Simulation summary

Formula  Symmetry  Case  Method  Remark  Result  experimental value
SnSeO5  C2/c  external pressure of 1.5 GPa  PBEsol+D3(BJ)  -  calculated band gap 2.04 eV  -
CeHI2  P6_3/mmc  -  r²SCAN+D3(BJ)  -  calculated band gap 0.00 eV  -
TiSi (titanium monosilicide)  Cmmm  +1.5% [001] uniaxial strain, lateral dimensions fixed  HSE06 hybrid DFT  -  density of states within about 0.2 eV of the Fermi level 0.400 states/eV per atom; mean Fermi velocity 5.355 10⁵ m/s; energy relative to the unstrained cell 2.665 meV/atom; uniaxial stress, positive in tension 3.803 GPa  -
AgTlO2  R-3m  +1.2% biaxial strain in the (11-20) plane  SevenNet-l3i5 (machine-learned potential)  -  energy relative to the unstrained cell 2.463 meV/atom; mean in-plane stress, positive in tension 1.924 GPa  -
SrCaSnPbTe4  P2/m  ε_[010] = +3%, uniaxial  HSE06 hybrid DFT  -  longest distance from Pb to its first shell of neighbours 3.309 Å; mean transverse strain -0.866 %  -
4H-zinc monosulfide  -  -  HSE06 hybrid DFT  -  calculated smallest direct gap 3.412 eV; median energy of the optical transitions 7.733 eV  band gap = 3.85 eV (4H)
SrPdNiAl5  Imm2  -  PET-OMat-S (machine-learned potential)  -  formation energy -0.54 eV/atom  -
CrGaF6  R-3  lattice fixed to that of CrAlF6  RS-DDH  -  magnetic moment 0.38 μB/atom  -
Ba2ZnS3  Pnma  (001) plane strained biaxially by +1.6%  HISS  -  calculated band gap 3.27 eV  unstrained Ba2ZnS3 (Pnma): band gap = 3.18 eV (powder, optical absorption spectrum)
MgZn3SSe3  P3m1  -  DFT (PBEsol)  -  elastic constant C13 39.11 GPa; elastic constant C33 117.8 GPa; elastic constant C44 17.67 GPa; Poisson's ratio (Hill average) 0.333; longitudinal speed of sound in a polycrystal 4.543 km/s; transverse speed of sound in a polycrystal 2.271 km/s  -
SeO3 (selenium(VI) oxide)  Cmcm  external pressure of 1 GPa  rev-vdW-DF2  doubtful  hole mass (harmonic mean over directions) 2.659 m_e  -
ordered Sb2S0.5Se0.5Te2  Cm  -  rVV10  -  volume 31.5 Å³/atom  -